Calculated properties

trigonal Ni2Mn (#164) by DFT (r2SCAN) (remark: not the ground state; doubtful) => volume 11.7 Å³/atom
orthorhombic CdSnZn2O4 (#44) by rev-vdW-DF2 => volume 16.1 Å³/atom
tetragonal LaFeO3 (#127) by DFT (r2SCAN) => volume 12.1 Å³/atom [measured: LaFeO3 (Pnma): volume 12.10 Å³/atom (50 K, diffraction)]
hexagonal Ti4GaC2O (#187) by MACE-MPA-0 (machine-learned potential) => elastic constant C44 67.28 GPa, Poisson's ratio (Hill average) 0.259, longitudinal speed of sound in a polycrystal 7.133 km/s, transverse speed of sound in a polycrystal 4.070 km/s, elastic Debye temperature 590.5 K
orthorhombic LaZn4Ga2 (#65), at p = 10 GPa by DFT (r2SCAN) => lattice constant a 4.099 Å, lattice constant b 13.67 Å, lattice constant c 4.070 Å, density 7.863 g/cm³, mean distance to the nearest neighbour 2.554 Å, shortest distance from La to its first shell of neighbours 3.134 Å
orthorhombic RuCoNiCu2Al5 (#38) by hybrid DFT (HSE06) => computed band gap 0.00 eV
cubic WCo7 (#225), (001)-plane biaxial strain: -1% by PET-OMat-S (machine-learned potential) => energy relative to the unstrained cell 1.843 meV/atom, mean in-plane stress, positive in tension -2.682 GPa
cubic TaRu4Au (#216) by DFT (r2SCAN) => density of states within about 0.2 eV of the Fermi level 1.338 states/eV per atom, shear modulus (Hill average) 70.26 GPa, Young's modulus (Hill average) 193.7 GPa, elastic constant C11 346.6 GPa, elastic constant C12 226.4 GPa, elastic constant C44 77.97 GPa
orthorhombic MgBeSnPbP4 (#39) by SG4 => volume 22.4 Å³/atom
BaAl2ZrO6 (P21/c), -2.4% biaxial strain in the (001) plane by DFT (r2SCAN) => lattice constant a 5.386 Å, lattice constant b 5.074 Å, lattice constant c 10.70 Å, density 4.719 g/cm³, mean distance to the nearest neighbour 1.862 Å, shortest distance from Zr to its first shell of neighbours 2.003 Å
rhombohedral AgBiSe2 (R-3m) by M11 => computed band gap 4.88 eV [measured: AgBiSe2 (P-3m1): band gap 0.6 eV (at an unstated temperature)]
cubic TaCu (#221) by DFT-PBEsol => bulk modulus 205 GPa
tetragonal Sr2FeTaO6 (#123), (001)-plane biaxial strain: +3% by rev-vdW-DF2+U => largest spin moment on one atom 4.292 μB
monoclinic Si2H2Cl4 (#14), at p = 4 GPa by rVV10 => lowest optical phonon at the zone centre (negative if imaginary) 56.55 cm⁻¹
triclinic CaNbVO6 (#2), P-1 ordering, 67% unlike pairs by MACE-MPA-0 (machine-learned potential) => transverse speed of sound in a polycrystal 3.462 km/s, elastic Debye temperature 480.8 K
21H-SiC (#156) by r²SCAN+D3(BJ) => volume 10.2 Å³/atom [measured: SiC (24-layer polytype, R3m): volume 10.37 Å³/atom (diffraction)]